{"compound": "w-BN", "space_group": "P63mc", "lab value": "BN (F-43m): volume 5.91 Å³/atom (diffraction)", "method": "GFN1-xTB (tight binding)", "average volume per atom [Å³/atom]": 5.9}